DFT results

Compound & Symmetry & System & Method & Remark & Result & experimental value \\
\hline
CuV3O8 & C2/m & - & r2SCAN+D3(BJ) & - & electronic DOS in a window of about ±0.4 eV centered on the Fermi energy 0.228 states/eV per atom; electron spin polarization in an energy window around EF 15.95 %; max. atomic spin moment ms 0.797 Bohr magnetons & - \\
BaIn2O4 & P21/m, no. 11 & +1.6% biaxial strain in the (100) plane & TPSSh & - & calculated Eg^dir 3.194 eV & unstrained BaIn2O4 (monoclinic, P21/c): band gap = 2.8 eV (powder, diffuse reflectance) \\
Ag3InAl2Se6 & I-42d, no. 122 & - & DFT-PBEsol & - & electron effective mass m* 0.09 mₑ & - \\
BaSrAg2P2 & P-3m1 & - & B3PW91 & - & average volume per atom 24.9 A^3/atom & - \\
KAg3ZrSe2S2 & Cmm2, no. 35 & +2% biaxial strain in the (001) plane & DFT-PBEsol & - & hole effective mass (harmonic mean over directions) 0.724 mₑ; strain-induced change in total energy 4.091 meV atom⁻¹; avg. in-plane stress (+ = tension) 1.288 GPa & - \\
ReSTe & F-43m, no. 216 & - & r2SCAN-L & - & calculated bandgap 0.21 eV & - \\
SrH2S2 & P-3m1 & - & r2SCAN+rVV10+SOC & - & average volume per atom 21.6 A^3/atom & - \\
anti-CdCl2-type cesium oxide & - & +3% biaxial strain in the (0001) plane, other dimensions held & PET-OMat-S (machine-learned potential) & without LO-TO splitting & maximum zone-center phonon frequency (no LO-TO splitting) 243 cm-1 & - \\
K3SF & Pm-3m, no. 221 & - & TM & - & ΔHf -1.76 eV per atom & - \\
Au5In & P-62m, no. 189 & - & SevenNet-l3i5 (machine-learned potential) & without LO-TO splitting & maximum zone-center phonon frequency (no LO-TO splitting) 117 cm-1 & - \\
Sr2AgAuBi2 & P-4m2 & -1% uniaxial strain along [100] & v2-sregTM & - & electronic DOS in a window of about ±0.2 eV centered on the Fermi energy 0.081 states/eV per atom & - \\
La3Y2ScO9 & P3m1, no. 156 & - & BEEF-vdW & doubtful & hole effective mass (harmonic mean over directions) 5.995 mₑ & - \\
Lu3Co2Zn & P4/mmm, no. 123 & - & PET-OMat-S (machine-learned potential) & - & Voigt–Reuss–Hill shear modulus 40.03 GPa; Young's modulus (Voigt–Reuss–Hill average) 101.7 GPa; elastic constant C11 136.9 GPa; elastic constant C12 56.82 GPa; elastic constant C13 47.84 GPa; elastic constant C33 97.99 GPa & - \\
antiperovskite La3InO & Pm-3m & - & BEEF-vdW & - & average volume per atom 26.8 A^3/atom & - \\
InAl5P2As4 & P3m1, no. 156 & at 2 GPa & GFN1-xTB (tight binding) & - & average volume per atom 21.7 A^3/atom & - \\
carbon diselenide & P42/mnm, no. 136 & - & HSE06+D3 & - & density 2.638 g cm⁻³; avg. NN distance rNN 1.686 Å; cell length a 5.795 Å; c lattice constant 6.373 Å; average distance from the Se site to its first coordination shell 1.686 Å & - \\